Calculated properties

- ordered PbZr0.5Ti0.5O3 in P4mm, +0.8% biaxial strain in the (001) plane: AM05 volume per atom 14 Å3/atom
- Si (silicon) in Pm-3m, at 10 GPa: DFT-PBEsol volume per atom 15 Å3/atom; vs experiment: Si (Fd-3m) at ambient pressure: volume = 20.02 Å³/atom (diffraction)
- Al5PAs4 in I-4: DFT-PBE volume per atom 23 Å3/atom
- Zn5La in P6/mmm: SevenNet-0 (machine-learned potential) volume per atom 19 Å3/atom; vs experiment: volume = 18.36 Å³/atom (296 K, diffraction)
- ordered Ge0.5Si0.5O2 in C2221: SevenNet-0 (machine-learned potential) volume per atom 15 Å3/atom
- ordered InP0.8As0.2 in Imm2, -3% uniaxial strain along [010]: GFN1-xTB (tight binding) volume per atom 27 Å3/atom
- Ge2HfSnO6 in I4mm, at 6 GPa: DFT-r2SCAN volume per atom 13 Å3/atom
- ZnS (zinc sulphide) in P3m1: DFT-PBE volume per atom 20 Å3/atom; vs experiment: ZnS (16-layer polytype, P63mc): volume = 19.78 Å³/atom (diffraction)
- ordered In0.125Ga0.625Sc0.25N in P-42m: r2SCAN+rVV10 volume per atom 13 Å3/atom
- RuAsP in Pmn21: rev-vdW-DF2 volume per atom 16 Å3/atom
- Co8AlMo2Ti in P3m1: SevenNet-l3i5 (machine-learned potential) volume per atom 12 Å3/atom
- ordered Ta0.5Nb2.5CN2 in C2/m, -1.6% biaxial strain in the (010) plane: DFT-PBE volume per atom 11 Å3/atom